First-principles data

OFR2 gives a neutral chromium antisite on the niobium site in NbCrCN (space group R3m) (28-atom cell) a density of states within about 0.4 eV of the Fermi energy of 0.370 states/eV per atom, a spin polarization ratio near the Fermi energy of 9.67 %, a total spin moment ms of the cell of 18.71 μB and a maximum local spin moment of 2.579 μB. rVV10 predicts that alpha-molybdenum(VI) oxide has a unit-cell parameter a of 14.11 Å, a unit-cell edge length b of 3.716 Å and a unit cell dimension c of 3.944 Å. As measured, MoO3 (Pnma) has a = 13.864, b = 3.698, c = 3.958 Å (powder X-ray diffraction, on the paper's own axes). HSEsol predicts that the (001) surface of TaNiGe (space group Pnma) (7.1 Å film) has a WF of 4.41 eV. DFT (PBEsol) gives YLaO2Te(100) (space group I4mm) (8.0 Å film) an E_vac − E_CBM of 1.45 eV.